Task: estimate the r2SCAN+D3(BJ) result for Cl10H6Pb4Si4 (#2) (at 1.5 GPa).
Answer: longest distance from Cl to its first shell of neighbours 2.094 Å and change in volume -13.90 %

Experiment gives Lu3NbO7 (alloy, Fm-3m) a band gap of 3.8 eV (absorption edge in optical transmission).
Task: estimate the DD-RSH-CAM+SOC result for Lu3NbO7 (#63).
Answer: calculated smallest direct gap 5.478 eV

Q: What does hybrid DFT (HSE06) give for Br6SnTl2 (#225)?
A: The calculated smallest direct gap is 2.147 eV.

Task: estimate the DFT (PBEsol) result for LiRuO3 (P21/m).
Answer: energy of formation -1.3 eV/atom

Task: estimate the WC result for SSeSn3Te (#8) (remark: doubtful).
Answer: volume 28 Å³/atom

Task: estimate the DFT (r2SCAN) result for CdHg3Se8Zn4 (#156) (+0.8% biaxial strain in the (10-10) plane).
Answer: energy relative to the unstrained cell 0.914 meV/atom and mean in-plane stress, positive in tension 0.705 GPa

Q: What does PBEsol+D3 give for Cu5SiSn (#123) (remark: doubtful: it includes the strain energy of another functional's geometry)?
A: The energy of formation is 0.0 eV/atom.

Q: What does hybrid DFT (HSE06) give for Pb2CdSn2S5 (R-3m) (+1% biaxial strain in the (0001) plane, other dimensions held)?
A: The calculated band gap is 0.7 eV.

Task: estimate the DFT (r2SCAN) result for CoGa8Ni3Y4 (#8).
Answer: energy of formation -0.7 eV/atom

Q: What does BEEF-vdW give for Sn3Pt2Se10 (P-3m1) (on the lattice of Sn3Pt2S10)?
A: The density of states within about 0.4 eV of the Fermi level is 0.136 states/eV per atom.

Task: estimate the r2SCAN+SOC result for GaPu (#123) (remark: not the ground state).
Answer: net moment 2.7 μB/atom

Task: estimate the SevenNet-l3i5+D3(BJ) (machine-learned potential) result for BaBiLiSSe2 (#63).
Answer: volume 26 Å³/atom

In experiments on La2Sn2O7 (Fd-3m), the band gap is 4.5 eV (pyrochlore).
Task: estimate the hybrid DFT (HSE06) result for pyrochlore lanthanum stannate.
Answer: calculated band gap 4.5 eV

Task: estimate the PET-OMAD-S (machine-learned potential) result for Se3Ta2 (#11) (+0.75% biaxial strain in the (100) plane).
Answer: volume 20 Å³/atom

Q: What does DFT (PBEsol) give for Al6Cu3PtRu2 (#123)?
A: The elastic constant C33 is 209.6 GPa, the elastic constant C44 is 103.2 GPa, the Poisson's ratio (Hill average) is 0.313, the longitudinal speed of sound in a polycrystal is 5.793 km/s, the transverse speed of sound in a polycrystal is 3.020 km/s and the elastic Debye temperature is 425.1 K.

Task: estimate the HSEsol result for Bi4SSeTe4 (Cm).
Answer: calculated band gap 1.1 eV